DFT results

crystal  space group  case  theory  remark  result  measured
KRhO2  P-3m1  -  MACE-MPA-0 (machine-learned potential)  without LO-TO splitting  highest Γ-point phonon frequency 432 cm-1  -
In4AlP3N2  Cm, #8  -  HISS  doubtful: it includes the strain energy of another functional's geometry  In4AlP5–In4AlN5 mixing energy (Imm2 endmembers as reference) 130.3 meV/atom  -
Co3ZnC (cobalt zinc carbide)  Pm-3m, #221  -  r²SCAN  doubtful  E_form 0.1 eV per atom  -
AgAl2S3I  Cm, #8  -  HSE06  -  crystallographic density Dx 3.672 g/cc; mean nearest-neighbour distance 2.333 angstrom; unit cell dimension a 12.86 angstrom; lattice parameter b 3.746 angstrom; lattice constant c 7.307 angstrom; interaxial angle β in the conventional cell 98.63 degrees  -
Ca2MgS3 (calcium magnesium sulfide)  Cc, #9  -  MACE-MPA-0 (machine-learned potential)  -  wavenumber of the lowest-lying optical phonon at the Brillouin zone centre (negative if imaginary) 58.37 cm-1  -
GaAlB2N4  Amm2, #38  +1.6% (001) biaxial strain  r²SCAN  without LO-TO splitting  highest Γ-point phonon frequency 931 cm-1  -
Nb-W-Al compound NbWAl  I4mm, #107  -  r²SCAN+SOC  -  density of states N(E) averaged over approximately EF ± 0.2 eV 0.415 states/eV per atom; Fermi-surface average of vF 3.960 10⁵ m/s  -
Sr8N4Se  F-43m, #216  -  PBEsol+D3(BJ)  -  calculated band-gap energy 0.5 eV  -
Hf2NiS4 (hafnium nickel sulfide)  Cm, #8  -  HSE06  -  crystallographic density Dx 6.767 g/cc; mean nearest-neighbour distance 2.354 angstrom; unit cell dimension a 13.22 angstrom; lattice parameter b 3.660 angstrom; lattice constant c 6.254 angstrom; interaxial angle β in the conventional cell 118.1 degrees  -
Rb2CaMgF6 (rubidium calcium magnesium fluoride)  Fm-3m, #225  -  r²SCAN  -  CBM effective mass 0.49 m₀  -
Ti2PdN (titanium palladium nitride)  P63/mmc, #194  -  r²SCAN  -  electron-phonon resistivity at 300 K 35 μΩ-cm  -
GaBP2  P-4m2, #115  +2.4% biaxial strain in (110), no Poisson relaxation  WC  -  strain energy per atom 15.07 meV/atom; half-trace of the in-plane stress tensor (compression negative) 6.148 GPa  -
LiBaAs (lithium barium arsenide)  P63/mmc, #194  -  WC  -  directional harmonic mean hole mass ⟨1/mh*⟩⁻¹ 0.178 m₀  -
K4GaBr5 (potassium gallium bromide)  I4, #79  +1% (001) biaxial strain  r²SCAN  -  calculated band-gap energy 3.9 eV  -
NaIrTe2 (sodium iridium telluride)  P63/mmc, #194  -  r²SCAN  doubtful  CBM effective mass 0.25 m₀  -
A15 V3Sn  Pm-3n, #223  uniaxial [110] strain of -1%  GGA-PBEsol  without LO-TO splitting  highest Γ-point phonon frequency 268 cm-1  -
MgY2F8 (magnesium yttrium fluoride)  C2/m, #12  uniaxial ε_[010] = +3%, ε⊥ = 0  r²SCAN+D3(BJ)-ATM  without LO-TO splitting  highest Γ-point phonon frequency 619 cm-1  -
HgI2 (mercuric iodide)  Cmc21, #36  at 1 GPa  HSE06+D3  -  calculated band-gap energy 2.8 eV  HgI2 (β, Cmc21) at ambient pressure: band gap 2.39 eV
NaInSnF6 (sodium indium tin fluoride)  P312, #149  +1% (0001) biaxial strain  GGA-PBEsol  without LO-TO splitting  highest Γ-point phonon frequency 517 cm-1  -
CdSnN2  R-3m  -  HSE06  -  calculated band-gap energy 0.8 eV  -
HgPtCl6  C2/m  -1.5% uniaxial strain along [001]  vdW-DF  -  volume per atom 27 Å^3/atom  -
MgCaNi2P2 (magnesium calcium nickel phosphide)  P-3m1, #164  -  HSE06  -  volume per atom 15 Å^3/atom  -
BaSrAl4O8 (barium strontium aluminum oxide)  P-31m, #162  -  HSE06  -  calculated band-gap energy 6.2 eV  -
HfTi2Si6  C222  -  r²SCAN  -  volume per atom 15 Å^3/atom  -
CaAgIn5  P4/mmm  -  optPBE-vdW  -  calculated band-gap energy 0.0 eV  -
SrMgPdGe2  I-4m2  -  r²SCAN  -  density of states N(E) averaged over approximately EF ± 0.2 eV 0.311 states/eV per atom  -
GeBi2Te4  R-3m  +1.5% uniaxial strain along [1-100], other dimensions held  rVV10  -  strain energy per atom 1.674 meV/atom; axial stress under uniaxial loading (tensile positive) 1.038 GPa  -
CuGa3Sb2Se2  P-4m2, #115  -  r²SCAN  -  crystallographic density Dx 5.527 g/cc; mean nearest-neighbour distance 2.523 angstrom; unit cell dimension a 4.187 angstrom; lattice constant c 11.55 angstrom; average distance from the Sb site to its 4 nearest neighbors 2.615 angstrom  -
Ag3AuS2 (silver gold sulfide)  R32, #155  -  r²SCAN  -  volume per atom 24 Å^3/atom  Ag3AuS2 (P4132): volume 19.13 Å³/atom (diffraction)
Li2ThGeSe3S  Pm  -  GGA-PBEsol  -  directional harmonic mean hole mass ⟨1/mh*⟩⁻¹ 0.433 m₀; G_VRH 22.98 GPa; Hill-averaged Young's modulus 58.52 GPa; maximum phonon frequency at Γ (simulation cell) 269.9 cm-1; Poisson's ratio (Hill) 0.273; isotropic aggregate VP 3.649 km/s  -
wurtzite cadmium sulfide  -  uniaxial [11-20] strain of +2%  GGA-PBEsol  -  volume per atom 25 Å^3/atom  unstrained CdS (P63mc): volume 25.12 Å³/atom (diffraction)
ScNbS4 (scandium niobium sulfide)  P2/c, #13  -  SevenNet-l3i5 (machine-learned potential)  -  E_form -1.2 eV per atom  -